Computed values

At the DFT (r2SCAN) level, monoclinic Ti₅Co₂ [C2/c] (at 15 GPa) shows a volume of 13.8 Å³/atom.
According to r²SCAN+D3(BJ), C4H20Cl6Ir2O6 [P-1] (-0.8% biaxial strain in the (001) plane) has a volume of 10.9 Å³/atom.
At the HISS level, orthorhombic SrV₂O₅ [Pmmn] shows a volume of 13.3 Å³/atom.
According to MACE-MPA-0 (machine-learned potential), B2 AgMg [Pm3̄m] has a volume of 18.5 Å³/atom. As measured, it has a volume of 17.64 Å³/atom (diffraction).
At the SevenNet-0 (machine-learned potential) level, monoclinic PtLi₅ [C2/m] shows a volume of 16.6 Å³/atom.
According to DFT (r2SCAN), tetragonal CoRh₄Ni₂Cu [P4mm] (remark: doubtful) has a volume of 12.6 Å³/atom.
According to hybrid DFT (HSE06), hexagonal InGaS₃ [P6₁] (+2% biaxial strain in the (0001) plane) has a volume of 24.8 Å³/atom.
According to hybrid DFT (HSE06), orthorhombic Li₉BiSb₂ [Immm] (-0.75% biaxial strain in the (001) plane) has a volume of 17.4 Å³/atom.